1. Ag2CoMnCl6 (R3): r2SCAN+U net magnetization 0.20 Bohr magnetons per atom
2. yttrium niobate (YNbO$_{4}$) (P2/c): HSE06 calculated energy gap 4.98 eV; vs experiment: YNbO4 (C2/c): band gap 4.4 eV (transmittance)
3. beta-potassium hexafluoroaluminate (I4/m): r²SCAN calculated energy gap 7.60 eV
4. Cr2C (Pbcn): r²SCAN partial DOS of Cr 3d states at E$_{F}$ per eV and Cr atom 0.64, partial DOS of C 2p states at E$_{F}$ per eV and C atom 0.11
5. Mn$_{2}$Cu$_{2}$Al$_{3}$ (Cmmm): r²SCAN mean Bader charge on manganese atoms -0.22 e, mean Bader charge on copper atoms -1.07 e, mean Bader charge on aluminum atoms 0.86 e
6. C$_{22}$H$_{12}$S (P2$_{1}$): r2SCAN+rVV10 average atomic basin volume of carbon from Bader analysis 10.3 Å³, average atomic basin volume of hydrogen from Bader analysis 6.4 Å³, average atomic basin volume of sulfur from Bader analysis 25.3 Å³
7. Mg$_{3}$SnN (Pm$\bar{3}$m): r²SCAN partial DOS of Sn 5s states at E$_{F}$ per eV and Sn atom 0.025, partial DOS of Sn 5p states at E$_{F}$ per eV and Sn atom 2.18, partial DOS of N 2p states at E$_{F}$ per eV and N atom 0.46
8. MgZr$_{2}$N (R$\bar{3}$m): r²SCAN atomic volume 18.0 Å³ per atom